Computed values

KLaTi2O6 (Pmm2) by DFT (PBEsol) → calculated direct band gap 2.033 eV
rhombohedral LaLuAl2O6 (R32) by HSE06 hybrid DFT → calculated direct band gap 6.811 eV
trigonal InGaAsSb (P3m1), [0001]–[1-100] shear strain: +3% by HSEsol → calculated direct band gap 0.345 eV
rhombohedral Li2TaNbO6 (R-3), under 4 GPa pressure by HSE06@PBE → calculated direct band gap 4.991 eV
WMoS2Se2 (P3m1), +3% biaxial strain in the (0001) plane by PBE0@PBE → calculated direct band gap 2.452 eV [measured: WMoS2Se2 (alloy, P63/mmc): optical gap 1.74 eV (nanostructure, UV-Vis absorbance)]
InS, 2D sheet, under an in-plane biaxial strain of +1% by HSE06@PBE → calculated direct band gap 2.861 eV
tetragonal GeO2 (P4_32_12) by DFT (PBE) → calculated direct band gap 3.250 eV [measured: GeO2 (rutile, P42/mnm): band gap 4.6 eV (single crystal, spectroscopic ellipsometry)]
trigonal Al3PAs2 (P3m1), (0001) in-plane biaxial strain of -0.5% by PBE0 → calculated direct band gap 3.721 eV
trigonal Ga2AlN3 (P3m1) by B3LYP → calculated direct band gap 4.286 eV [measured: Ga2AlN3 (alloy, P63mc): band gap 4.09 eV (film, photoluminescence peak)]
monoclinic In2AlGaN4 (Pm) by revPBE → calculated direct band gap 0.778 eV
rhombohedral GeSi3 (R3m), (0001) in-plane biaxial strain of +1.2% by SCAN → calculated direct band gap 1.164 eV
trigonal Cs4WSO6 (P3) by HSE06@PBE → calculated direct band gap 3.624 eV
calcite CaCO3, under 6 GPa pressure by RPBE → calculated direct band gap 5.015 eV
trigonal SnSSe (P3m1), (0001) in-plane biaxial strain of +2.4% by PBE0@PBE → calculated direct band gap 2.021 eV
orthorhombic Cd3SeTe2 (Imm2), fixed Hg3SeTe2 cell by HSE03 → calculated direct band gap 1.030 eV
pseudobrookite-type MgTi2O5, (001) in-plane biaxial strain of +0.5% by GFN1-xTB (tight binding) → calculated direct band gap 1.793 eV [measured: unstrained MgTi2O5 (Cmcm): band gap 3.6 eV (298 K)]
orthorhombic SnSiO4 (Cmmm), (001) in-plane biaxial strain of -1.5% by HSE06@PBE → calculated direct band gap 3.921 eV
orthorhombic LiYZr2O6 (Amm2) by PBE0@PBE → calculated direct band gap 6.189 eV
monoclinic Sn3S2Se4 (C2/m) by HSE06 hybrid DFT → calculated direct band gap 1.678 eV
hexagonal ScTlS2 (P6_3/mmc), [0001]–[1-100] shear strain: +1.8% by r2SCAN meta-GGA → calculated direct band gap 1.980 eV
Na4SiCO6 (C2), at 8 GPa by DFT (PBE) → calculated direct band gap 3.377 eV
orthorhombic HfZr2TiO8 (C222), [010]–[100] shear strain: +3% by HSE06 hybrid DFT → calculated direct band gap 4.630 eV
tetragonal K2Ca2AsBi (P4mm), fixed K2Ca2AsSb cell by PBE0@PBE → calculated direct band gap 2.243 eV
hexagonal GeSb4Te7, [11-20]–[0001] shear strain: +6.75% by DFT-LDA (remark: doubtful: the gap is so narrow that the bands may be crossed or inverted) → calculated direct band gap 0.029 eV
rhombohedral InAlN2 (R-3m), (0001) in-plane biaxial strain of +1% by HSE06@PBE → calculated direct band gap 3.352 eV [measured: Al0.5In0.5N (alloy, wurtzite, P63mc): optical gap 2.56 eV (film, sputtered on sapphire, degenerate n-type 10^20-10^21 cm-3, Burstein-Moss shifted)]
tetragonal HgBr (I4/mmm), -0.8% axial strain in the [100] direction by optB88-vdW → calculated direct band gap 2.490 eV
tetragonal Li4NH (I4_1/a), (100) in-plane biaxial strain of -1% by revPBE+D3(BJ) → calculated direct band gap 2.548 eV
BCT-ZnO, under 3 GPa pressure by HSE06@PBE → calculated direct band gap 2.645 eV [measured: ZnO (P63mc) at ambient pressure: band gap 3.37 eV (300 K)]
tetragonal WO3 (P4/nmm), (001) in-plane biaxial strain of -0.75% by HSE06@PBE → calculated direct band gap 2.230 eV [measured: unstrained WO3 (P21/c): smallest direct gap 3.5 eV (direct optical gap, photoelectrochemical)]
rhombohedral Y2Sc2InN5 (R3m) by DFT (PBEsol) → calculated direct band gap 1.132 eV
rhombohedral LiAlSe2 (R-3m) by PBE+D3(BJ) → calculated direct band gap 2.004 eV [measured: LiAlSe2 (Pna21): band gap 3.6 eV (powder, optical band gap)]
rocksalt PbSe (Fm-3m), (001) in-plane biaxial strain of +0.8% by GW (G₀W₀@PBE) → calculated direct band gap 0.811 eV [measured: unstrained PbSe (rocksalt, Fm-3m): smallest direct gap 0.29 eV (300 K)]